DFT results

Q: What does rev-vdW-DF2 give for TiS₂ (space group R3m, rhombohedral)?
A: The cell volume per atom is 18.8 A^3/atom.
In experiments on TiS2 (C2/m), the volume is 39.12 Å³/atom (diffraction).

Q: What does MGGAC give for Co₂RhIr (space group I-4m2, tetragonal)?
A: The net magnetic moment μ is 1.16 μB per atom.

Task: estimate the TM result for a (100) surface slab of Ca₄GeS₅ (roughly 9 angstroms thick, using the ordered phase's crystallographic axes).
Answer: IP 4.23 eV

Task: estimate the PET-OMat-S+D3(BJ) (machine-learned potential) result for a substitutional Zr impurity at the Pt site in PtN₂ (space group Pa-3, cubic) (1 of 8 replaced).
Answer: substitutional energy -2.33 eV